{"compound": "ScB2As3", "space_group": "P-3m1, no. 164", "system": "under 4.5 GPa pressure", "method": "DFT (LDA)", "D(E) averaged from about 0.4 eV below to about 0.4 eV above EF [states/eV per atom]": 0.502}
{"compound": "CsBaClI2", "space_group": "Pmmm", "system": "on the lattice of CsPbClI2", "method": "DFT-PBEsol", "theoretical direct band gap [eV]": 3.020}
{"compound": "Fe3Co5B4", "space_group": "Amm2, no. 38", "system": "uniaxial strain ε = +2% along [010]", "method": "DFT-PBE", "longest Fe bond length in the first coordination shell [Å]": 2.740, "average Poisson strain [%]": -0.632}
{"compound": "IrCo3", "space_group": "Cmc2_1, no. 36", "method": "DFT-PBE", "D(E) averaged from about 0.2 eV below to about 0.2 eV above EF [states/eV per atom]": 1.136, "near-EF spin polarization [%]": -19.93, "largest atomic spin magnetic moment [μB]": 1.736}
{"compound": "PbSi2N4", "space_group": "Cc, no. 9", "method": "PET-OMAD-S (machine-learned potential)", "softest optical mode frequency at q = 0 (negative if unstable) [cm⁻¹]": 70.08}
{"compound": "ZrCrCSi", "space_group": "R3m, no. 160", "system": "under 6 GPa pressure", "method": "PW91", "remark": "doubtful", "D(E) averaged from about 0.2 eV below to about 0.2 eV above EF [states/eV per atom]": 0.492}
{"compound": "Pb2ScVO6", "space_group": "Amm2, no. 38", "system": "in the Pb2ScNbO6 lattice", "method": "DFT-PBEsol", "average electron effective mass [m₀]": 1.61}
{"compound": "ZrN", "space_group": "P6_3/mmc, no. 194", "system": "uniaxial strain ε = +0.75% along [11-20]", "experiment": "unstrained ZrN (Fm-3m): volume 11.99 Å³/atom (diffraction)", "method": "CHGNet 0.3.0 (machine-learned potential)", "volume [Å³ per atom]": 12.2}
{"compound": "4H-ZnS", "system": "starting from the P63mc structure", "experiment": "ZnS (F-43m): highest zone-centre phonon 277 cm⁻¹ (Raman scattering at room temperature)", "method": "DFT (r2SCAN)", "remark": "without LO-TO splitting", "top zone-centre optical mode [cm⁻¹]": 340}
{"compound": "CoFe", "space_group": "Cmm2, no. 35", "system": "+1.5% biaxial strain parallel to (010)", "experiment": "unstrained CoFe (CuZn type, Pm-3m): ordered moment 3 μB (for Fe, ordered state)", "method": "DFT-PBEsol", "DOS(EF) [states/eV per atom]": 1.064, "near-EF spin polarization [%]": -64.63, "largest atomic spin magnetic moment [μB]": 2.534, "average of the two in-plane principal stresses (tension taken as positive) [GPa]": 5.699}
{"compound": "MnNi3F8", "space_group": "P2/m", "system": "-2.4% biaxial strain in the (001) plane", "method": "hybrid DFT (HSE06)", "net magnetic moment μ [μ_B/atom]": 0.25}
{"compound": "Dy2IrNi", "space_group": "Fm-3m, no. 225", "system": "uniaxial strain ε = +1% along [001]", "method": "DFT-PBEsol", "largest atomic spin magnetic moment [μB]": 4.691}
{"compound": "TaTiIr2", "space_group": "P4/mmm", "method": "DFT (r2SCAN)", "D(E) averaged from about 0.2 eV below to about 0.2 eV above EF [states/eV per atom]": 0.542}
{"compound": "ordered WS1.2Se0.8", "space_group": "Cm, no. 8", "system": "-0.8% biaxial strain parallel to (001)", "method": "r2SCAN+D3(BJ)", "remark": "doubtful", "average electron effective mass [m₀]": 0.55}
{"compound": "W", "space_group": "Im-3m, no. 229", "method": "DFT (LDA)", "D(E) averaged from about 0.2 eV below to about 0.2 eV above EF [states/eV per atom]": 0.475, "mean carrier speed at the Fermi energy [10⁵ m/s]": 7.898}
{"compound": "Ga2B3P5", "space_group": "Imm2", "method": "DFT-PBEsol", "remark": "doubtful: the gap is so narrow that the bands may be inverted", "average electron effective mass [m₀]": 0.32}